DFT results

* ScNb<sub>2</sub>Si<sub>2</sub> (100) surface [P4/mbm], 6.9 Å slab: HISS calculated band gap 0.0 eV
* IrCoZn<sub>6</sub> [Pmm2]: r2SCAN calculated band gap 0.0 eV
* BaCaCdSb<sub>2</sub> (100) surface [Cmc2<sub>1</sub>], 9.4 Å slab: HSE06 calculated band gap 1.2 eV
* Cu<sub>4</sub>Zn<sub>2</sub>SnGeSe<sub>8</sub> [C2]: HSEsol calculated band gap 0.8 eV
* InAl<sub>2</sub>Sb<sub>3</sub> [Cc]: HSE06 calculated band gap 1.6 eV
* NbVMoSi [Ama2]: vdW-DF3-opt2 calculated band gap 0.0 eV
* In<sub>3</sub>Ga<sub>2</sub>PSb<sub>4</sub> [Imm2]: HSE06 (remark: doubtful) calculated band gap 0.2 eV
* NbMnIrAl [F-43m]: HSE06 (remark: doubtful) calculated band gap 0.6 eV
* V<sub>6</sub>Mo, (100)-oriented film, thickness ≈ 9 Å, indexed as {332} in the underlying cubic cell, Ti substituted for the outermost V: PBEsol calculated band gap 0.0 eV
* cubic BaSnO<sub>3</sub>: DD-r2SCANH calculated band gap 3.4 eV; vs lab value: band gap 3.1 eV (perovskite)
* Y2Cu2Ga [Immm], (100) surface, 8.2 Å film: PBEsol calculated band gap 0.0 eV
* LaCuIrGe<sub>2</sub> (100) surface [I-4m2], 4.2 Å slab: HSE06 calculated band gap 0.0 eV
* B<sub>2</sub>PAs [I-42d]: HSE06 calculated band gap 1.9 eV
* LiYS<sub>2</sub> (100) surface [I4<sub>1</sub>/amd], 10.8 Å slab: r2SCAN+rVV10 calculated band gap 2.4 eV
* PbSe [C2/m]: HISS+SOC (remark: doubtful: the gap is so narrow that the bands may be crossed or inverted) calculated band gap 0.1 eV; vs lab value: PbSe (halite, Fm-3m): band gap 0.26 eV (298 K)
* CeCoSb<sub>2</sub> (100) surface [P4/nmm], 8.6 Å slab: PBEsol calculated band gap 0.0 eV
* Ti5Pd [Cmmm]: SG4 calculated band gap 0.0 eV
* ZrFeH [Pmma]: HSE06 calculated band gap 0.0 eV
* YNi<sub>2</sub>SiP (100) surface [I4mm], 7.7 Å slab: vdW-DF-cx calculated band gap 0.0 eV
* Ba4Si2SeS7 [P1]: HSE06 calculated band gap 3.9 eV
* Fe<sub>3</sub>CoPt<sub>4</sub> (110) surface [P4/mmm], 9.5 Å slab: HSE06 calculated band gap 0.0 eV
* CuInO3 [R3m], (11-20) surface, 6.8 Å film: PBEsol calculated band gap 0.2 eV
* TlHfS<sub>2</sub>Cl [P2<sub>1</sub>/m]: revTPSS calculated band gap 1.5 eV
* Sr<sub>6</sub>ZnBi<sub>2</sub> (10-10) surface [P-62m], 15.3 Å slab: HSE12 calculated band gap 0.0 eV
* SrCO3 [P21/m]: r2SCAN calculated band gap 5.2 eV
* vacancy-ordered double perovskite Rb<sub>2</sub>PdBr<sub>6</sub> [Fm-3m]: r2SCAN calculated band gap 0.7 eV
* BaYF5 [Immm]: r2SCAN50 calculated band gap 11.9 eV
* Ca<sub>3</sub>RhIn<sub>3</sub>Ge<sub>2</sub> [P-62m]: PBEsol calculated band gap 0.0 eV
* fcc Ru (110) surface, 12.0 Å slab: AM05 calculated band gap 0.0 eV; vs lab value: bulk Ru (P63/mmc): band gap 0 eV (a metal, no gap)
* Sc<sub>3</sub>BC<sub>3</sub>, (110)-oriented film, slab thickness of about 12 Å, surface indexed in the ordered cell: HSE06 calculated band gap 0.0 eV
* Sb<sub>2</sub>SeTe<sub>2</sub> [P2/m], isolated sheet, 3 layers thick: HSE06+D3 calculated band gap 0.6 eV; vs lab value: bulk Sb2SeTe2 (alloy, R-3m): band gap 0.24 eV (300 K, infrared transmission)
* CdHgZnSe<sub>3</sub> (010) surface [Cm], 8.4 Å slab: HISS calculated band gap 2.3 eV